First-principles data

Formula & Symmetry & System & Functional & Formation energy [eV atom⁻¹] & measured \\
\hline
Sc2Ti3Si4 & #14 & - & r²SCAN & -0.87 & - \\
Y3NbO7 & #20 & - & HSE & -3.49 & - \\
Ca4NF5 & #10 & - & r2SCAN+rVV10 & -3.45 & - \\
YAg & #221 & - & r²SCAN & -0.32 & formation enthalpy = -53.6 kJ/mol \\
Cr2VO6 & #136 & - & r²SCAN & -2.36 & - \\
GaAlTe3 & #9 & - & HSE & -0.49 & - \\
GdVF6 & #225 & - & r2SCAN+U & -3.74 & - \\
Mg6Ni16Ge7 & #225 & - & r²SCAN & -0.36 & - \\
Rb2CuTaS4 & #70 & - & r²SCAN & -1.28 & - \\
calcium amidoborane & #5 & - & r2SCAN+rVV10 & -0.50 & - \\
Pb4GeTeS4 & #160 & - & r2SCAN+rVV10 & -0.52 & - \\
Pb8Sn7WTe16 & #8 & - & r2SCAN+rVV10 & -0.27 & - \\
BaCa2O3 & P-3m1 & - & r²SCAN & -2.99 & - \\
Ca17PbGa18Se18S27 & #156 & - & vdW-DF-cx & -1.28 & - \\
RuW7S16 & #8 & no spin & HSE06+D3 & -0.78 & - \\
platinum monogermanide & #194 & - & r²SCAN & -0.44 & PtGe (Pnma): formation enthalpy = -91 kJ/mol (by direct synthesis calorimetry) \\